Simulation summary

At the r2SCAN meta-GGA level, Cd₂GaNaSSe₃ (Cm) shows a mean atomic volume of 26.8 Å3/atom.
According to DFT (PBEsol), Ga₆InP₇ (R3m) (at 6 gigapascals) has a mean atomic volume of 19.5 Å3/atom.
At the DFT (PBEsol) level, wurtzite boron arsenide (P6₃mc) (-1.5% axial strain in the [0001] direction) shows a mean atomic volume of 13.5 Å3/atom. Measurements on unstrained BAs (F-43m) find a volume of 13.63 Å³/atom (diffraction).
At the HSE06 hybrid DFT level, Hf2GaBi3 (P-4m2) (-4.5% biaxial strain in the (001) plane) shows a mean atomic volume of 22.4 Å3/atom.
According to r2SCAN meta-GGA, NbO₄Sr₂ (I4/mmm) (+2% axial strain in the [110] direction) has a mean atomic volume of 14.7 Å3/atom.
According to WC, AuRbSSe (Pmc2₁) has a mean atomic volume of 26.8 Å3/atom.
At the HSE06 hybrid DFT level, SiTaTi (I4/mmm) shows a mean atomic volume of 15.5 Å3/atom.
At the r2SCAN+rVV10 level, Ta2ZrGe6 (C222) shows a mean atomic volume of 16.6 Å3/atom.
At the r2SCAN+SOC level, Pd₄Ru₂Sc₃Zr₃ (I4/mmm) ((110) in-plane biaxial strain of -0.8%) shows a mean atomic volume of 17.6 Å3/atom.
At the DFT-LDA level, MoRh2Al (P4/mmm) shows a mean atomic volume of 13.4 Å3/atom.
According to DFT-LDA, Al₂GaW (I4/mmm) has a mean atomic volume of 14.6 Å3/atom.
According to PET-OMat-S (machine-learned potential), Br₂Cl₄CsInMg (C2) has a mean atomic volume of 35.2 Å3/atom.